HSE06@PBE predicts that Al3P2As (P3m1, no. 156) (-1.6% biaxial strain in the (0001) plane) has a calculated Eg^dir of 3.208 eV.

r2SCAN+rVV10 gives Sr2MoO4 (I4/mmm, no. 139) (at 6 GPa) a cell volume per atom of 13.5 Å³/atom.

rigid-ion Morse (force field) gives ordered Mg0.5Zn0.5O (Cm, no. 8) (-1.5% biaxial strain in the (001) plane) a cell volume per atom of 11.7 Å³/atom.

DFT (PBE) gives SrPd2Ge2 (I4/mmm, no. 139) (at 8 GPa) a density of states within about 0.2 eV of the Fermi energy of 0.577 states/eV per atom.

DFT (PBEsol) gives CoAu3AgCd3 (P4mm, no. 99) (-0.8% uniaxial strain along [001]) a calculated bandgap of 0.00 eV.

SCAN gives Sc4YN5 (R-3m, no. 166) an electron effective mass of 0.23 m0.

DFT-LDA gives CuGe3Te4 (Cmmm, no. 65) (+0.8% uniaxial strain along [001]) a density of states within about 0.2 eV of the Fermi energy of 0.384 states/eV per atom, a strain energy Es of 0.374 meV atom⁻¹ and a σ_uniaxial (tensile > 0) of 0.636 GPa.

PET-OMat-S (machine-learned potential) predicts that WB4 (Immm, no. 71) has a G_VRH of 197.5 GPa and a Hill Young's modulus EH of 475.3 GPa.

B3LYP gives ordered Sc0.25Ga0.25Al0.5N (P-42m, no. 111) (+0.8% biaxial strain in the (001) plane) a calculated bandgap of 4.78 eV.

DFT (PBE) predicts that RuAl2B6 (R-3m, no. 166) (R-3m order with 58% unlike pairs) has a mass density of 4.722 g/cm3, a mean nearest-neighbour (NN) spacing of 1.933 angstrom, a lattice constant a of 5.218 angstrom and a unit-cell edge length c of 19.68 angstrom.

DFT (PBEsol) predicts that Ga2AlN3 (P63mc, no. 186) has a cell volume per atom of 11.1 Å³/atom.

rSCAN gives TaNb4As5 (C2/m) a density of states within about 0.2 eV of the Fermi energy of 0.556 states/eV per atom.

DFT (PBEsol) gives MnSnO3 (R3c) (+1% biaxial strain in the (0001) plane) (remark: doubtful: differences from other cells or methods may come from unequal k-meshes, smearings or other settings) a largest local magnetic moment (spin contribution) of 3.914 Bohr magnetons.

PET-MAD-S 1.6 (machine-learned potential) predicts that ordered Ga0.25Al0.75P0.25As0.75 (Cm, no. 8) has a cell volume per atom of 22.3 Å³/atom.

In the lab, RbBr (Fm-3m) shows a highest zone-centre phonon of 88 cm⁻¹ (film, far-infrared transmission). SevenNet-l3i5+D3(BJ) (machine-learned potential) predicts that CsCl-type RbBr (Pm-3m, no. 221) (+2.25% uniaxial strain along [110]) (remark: without LO-TO splitting) has a highest optical phonon frequency at Γ of 81 1/cm.

DFT (PBEsol) gives Mn5FeSn2 (Amm2, no. 38) (-2% uniaxial strain along [010]) a cell volume per atom of 13.0 Å³/atom.

MACE-MPA-0 (machine-learned potential) predicts that CsCl-type NiAl (-1% biaxial strain in the (001) plane) (remark: without LO-TO splitting) has a highest optical phonon frequency at Γ of 280 1/cm.

PET-OMAD-S (machine-learned potential) predicts that Li6F5Br (P2/m, no. 10) has a cell volume per atom of 10.9 Å³/atom.

DFT (PBE) predicts that MoSTe (R3m) has a hole effective mass (harmonic mean over directions) of 0.853 m0.

r2SCAN meta-GGA gives TaReS2Te2 (Imm2, no. 44) a calculated bandgap of 0.00 eV.

DFT (PBEsol) predicts that ZnCr2O2Se2 (Cm, no. 8) (spins ferromagnetic) has a ΔEf of -1.00 eV atom⁻¹.

SevenNet-l3i5 (machine-learned potential) predicts that TaNbO5 (P1, no. 1) (P1 order with 33% unlike pairs) (remark: doubtful: the cells may differ in a second way, such as a distortion that only some of them made, so their differences needn't come from the stated change) has a cell volume per atom of 14.4 Å³/atom.

vdW-DF-cx gives α-PbF2 an electron effective mass of 0.92 m0.

Experiment gives Ni3Si (Pm-3m) at ambient pressure a band gap of 0 eV (metallic, no gap). DFT (PBEsol) predicts that Ni3Si (Pm-3m) (at 10 GPa) has a calculated bandgap of 0.00 eV.